With r2SCAN, we obtain for LiNiZrN2 (P3m1) (no spin) an atomic volume of 11 Å^3/atom.
Calculations on ZnC2N4H2 (No. 14) with r²SCAN+rVV10 yield an atomic volume of 10 Å^3/atom.
Calculations on Ba2AuGa (R3m) with r2SCAN yield an atomic volume of 41 Å^3/atom.
With r2SCAN, we obtain for AuBiCa (No. 216) an atomic volume of 27 Å^3/atom. When it is measured, the volume is 26.80 Å³/atom (diffraction).
Calculations on SrV2O6 (strontium metavanadate) (No. 12) with r2SCAN yield an atomic volume of 15 Å^3/atom. In experiments on SrV2O6 (Pnma), the volume is 12.49 Å³/atom (diffraction).
With r2SCAN, we obtain for CsCl-type OsTi an atomic volume of 15 Å^3/atom. Experimentally, it has a volume of 14.61 Å³/atom (diffraction).
Calculations on CaMgN4Zr2 (No. 119) with r2SCAN yield an atomic volume of 12 Å^3/atom.
Calculations on CaO4Rb2Sn (No. 11) with r2SCAN yield an atomic volume of 20 Å^3/atom.